Volume: calculated and measured

Nd2Te4O11 (C2/c). Measurements give 15.18 Å³/atom (diffraction). Calculations give 15.69 Å³/atom with DFT-HSE06 and 15.49 Å³/atom with DFT-r2SCAN.

Yb5Ag3 (I4/mcm). Experiment gives 29.33 Å³/atom (diffraction). Calculations give 27.21 Å³/atom with DFT-r2SCAN.

C22H18N4O2 (P-1). Experiment gives 9.65 Å³/atom (100 K, diffraction). Calculations give 9.16 Å³/atom with r2SCAN+rVV10.

Cs3Tl2Cl9 (R-3c). In the lab it is 30.91 Å³/atom (diffraction) and 30.89 Å³/atom (diffraction). Calculations give 30.34 Å³/atom with r2SCAN+rVV10.

C4H4N6S2 (C2/c). In the lab it is 11.82 Å³/atom (293 K, diffraction). Calculations give 11.48 Å³/atom with rVV10, 11.4 Å³/atom with r2SCAN+D3(BJ), 12.16 Å³/atom with vdW-DF2, 11.23 Å³/atom with r2SCAN+rVV10 and 11.72 Å³/atom with HSE06+D3(BJ).

Nb2P (Pmma). Measurements give 15.89 Å³/atom (diffraction). Calculations give 15.97 Å³/atom with DFT-r2SCAN.

Cr2V4O13 (P21/c). In the lab it is 14.33 Å³/atom (298 K, diffraction). Calculations give 14.41 Å³/atom with r2SCAN+U.

UO2(C2O4)·3H2O (P21/c). Measurements give 12.18 Å³/atom (diffraction). Calculations give 11.63 Å³/atom with r2SCAN+rVV10.

Sr2B5O9(OH) (P21/c). In the lab it is 10.74 Å³/atom (293 K, diffraction). Calculations give 10.75 Å³/atom with DFT-r2SCAN.

BaCoO2 (P3121). Measurements give 16.62 Å³/atom (diffraction). Calculations give 15.15 Å³/atom with DFT (LDA), 16.76 Å³/atom with DFT-HSE06, 16.66 Å³/atom with DFT-PBE, 15.72 Å³/atom with DFT-PBEsol, 17.47 Å³/atom with PET-OMat-S (machine-learned potential), 16.61 Å³/atom with r2SCAN+U+rVV10, 16.55 Å³/atom with DFT-r2SCAN and 17.84 Å³/atom with vdW-DF2.

LaF3 (P63cm). Experiment gives 13.62 Å³/atom (diffraction). Calculations give 13.67 Å³/atom with DFT-r2SCAN.

Eu5Pb3 (I4/mcm). Measurements give 33.75 Å³/atom (diffraction). Calculations give 33.7 Å³/atom with DFT-r2SCAN.

cryolite-type Na3YCl6. Experiment gives 25.23 Å³/atom (293 K, diffraction). Calculations give 26.3 Å³/atom with DFT-PBE.

AlC4N2H4Br3 (C2/c). Measurements give 15.39 Å³/atom (123 K, diffraction). Calculations give 15.03 Å³/atom with r2SCAN+rVV10 and 15.35 Å³/atom with r2SCAN+D4.

MoAl5 (P321). Experiment gives 15.45 Å³/atom (diffraction). Calculations give 15.17 Å³/atom with DFT-PBEsol, 15.08 Å³/atom with r2SCAN+rVV10, 17.04 Å³/atom with EAM (force field), 15.17 Å³/atom with DFT-HSE06, 15.07 Å³/atom with PET-MAD-S 1.6 (machine-learned potential), 15.11 Å³/atom with HSE12s, 15.14 Å³/atom with DFT-r2SCAN and 15.15 Å³/atom with PET-OMAD-S (machine-learned potential).

C12H18N8O6 (P-1). Experiment gives 9.40 Å³/atom (294 K, diffraction). Calculations give 8.6 Å³/atom with r2SCAN+rVV10.